DFT results

MACE-MPA-0 (machine-learned potential) predicts that Ga1 In1 S3 [R-3] has a lowest optical phonon at the zone centre (negative if imaginary) of 60.46 cm⁻¹.
PBEsol gives Co2 Ni1 S2 Sn2 [C2/m] (-1% uniaxial strain along [001]) a calculated band gap of 0.0 eV.
PET-MAD-S 1.6 (machine-learned potential) gives Cl1 N1 Pb2 [R-3m] a lowest optical phonon at the zone centre (negative if imaginary) of 50.43 cm⁻¹.
In experiments on O4 Rh1 Sr2 (K2MgF4 type, I4/mmm) at ambient pressure, a = 3.85, c = 12.9 Å. PBEsol gives O4 Rh1 Sr2 [I4/mmm] (at 15 GPa) a lattice constant a of 3.764 Å, a lattice constant c of 12.16 Å, a density of 6.598 g/cm³, a mean distance to the nearest neighbour of 2.037 Å, a shortest distance from Sr to its first shell of neighbours of 2.311 Å and a longest distance from Sr to its first shell of neighbours of 2.671 Å.
Measurements on Al1 N1 (F-43m) find a highest zone-centre phonon of 646 cm⁻¹ (film, infrared spectroscopic ellipsometry). PBE+D4 gives Al1 N1 [F-43m] (+0.75% uniaxial strain along [111]) (remark: without LO-TO splitting) a top optical phonon of 655 cm-1.
HSE06 predicts that Br1 N1 V1 [Cmmm] (at 6 GPa) has a net moment of 0.3 μB/atom.
SevenNet-l3i5 (machine-learned potential) gives TaVS5 [I4mm] a lowest optical phonon at the zone centre (negative if imaginary) of -152.7 cm⁻¹.
rev-vdW-DF2 gives Al1 Ga2 N2 Sb1 [P3m1] a density of states within about 0.2 eV of the Fermi level of 0.197 states/eV per atom.
PBE+D3(BJ) gives Mo1 S4 W1 [R3m] (+1% uniaxial strain along [11-20]) a hole mass (harmonic mean over directions) of 0.640 m_e, an energy relative to the unstrained cell of 1.098 meV/atom and a uniaxial stress, positive in tension of 2.161 GPa.
GFN1-xTB (tight binding) predicts that Ga3AlO6 [R3] (+1.6% biaxial strain in the (0001) plane) has an energy relative to the unstrained cell of 4.761 meV/atom and a mean in-plane stress, positive in tension of 4.565 GPa.
WC gives Ge1 O6 Si1 Sn2 [R3] (remark: doubtful: it includes the strain energy of another functional's geometry) an energy of formation of -1.9 eV/atom.
In the lab, Al3 Ga1 O6 (alloy, R-3c) shows a band gap of 7.88 eV (film, XPS energy-loss onset). PBEsol predicts that Al3 Ga1 O6 [R-3] has a calculated band gap of 4.7 eV.
PBEsol predicts that N3 Nb1 Ta1 Ti1 [Imm2] (+1% uniaxial strain along [010], other dimensions held) has a density of states within about 0.2 eV of the Fermi level of 0.407 states/eV per atom, an energy relative to the unstrained cell of 2.270 meV/atom and a uniaxial stress, positive in tension of 7.003 GPa.
r2SCAN gives Al2 N4 Nb1 O2 Ta1 [P1] (+2% biaxial strain in the (001) plane, other dimensions held) a calculated band gap of 3.0 eV.
PBEsol gives BaAl2HfO6 [I-42m] an energy of formation of -3.0 eV/atom.
PBE gives Se3 Sn2 Te1 Zn2 [Pmmm] a density of 6.039 g/cm³, a mean distance to the nearest neighbour of 2.851 Å, a lattice constant a of 4.155 Å, a lattice constant b of 5.731 Å, a lattice constant c of 8.461 Å and a mean distance from the Zn site to its 6 nearest neighbours of 2.934 Å.
LDA predicts that NiCu [Cmmm] has a volume of 10 Å³/atom.
Experimentally, Pt (Fm-3m) has a shear modulus of 60.9 GPa (fcc), a C12 of 251 GPa (fcc), a C44 of 76.5 GPa (single crystal, 300 K) and a Poisson's ratio of 0.38 (fcc). PBEsol predicts that face-centered cubic Pt has a density of states within about 0.2 eV of the Fermi level of 1.793 states/eV per atom, a mean Fermi velocity of 4.309 10⁵ m/s, a shear modulus (Hill average) of 67.88 GPa, an elastic constant C12 of 254.8 GPa, an elastic constant C44 of 80.51 GPa and a Poisson's ratio (Hill average) of 0.391.
PBEsol predicts that Ni10 Si3 Zn3 [Amm2] (+0.75% biaxial strain in the (010) plane) has a longest distance from Ni to its first shell of neighbours of 2.723 Å and a strain normal to the (010) plane of -1.117 %.
r2SCAN predicts that Al1 Ga4 P5 [R3m] (remark: doubtful: it includes the strain energy of another functional's geometry) has an energy of formation of -0.6 eV/atom.
PBE gives NaLuO2 [I41/amd] (+1.5% biaxial strain in the (001) plane) a static permittivity of 24.
In the lab, unstrained NiSi (Pnma) shows a band gap of 0 eV (a metal, no gap). PBEsol gives MnP-type NiSi [Pnma] (-0.5% biaxial strain in the (100) plane) a calculated band gap of 0.0 eV.
PBEsol predicts that Al3 Cu1 S3 Te2 [P-62m] (on the lattice of Sc3CuS3Te2) has a density of states within about 0.2 eV of the Fermi level of 0.253 states/eV per atom.
WC gives Hg6 S1 Se1 Te4 [C222] (remark: doubtful: it includes the strain energy of another functional's geometry) an energy of formation of -0.2 eV/atom.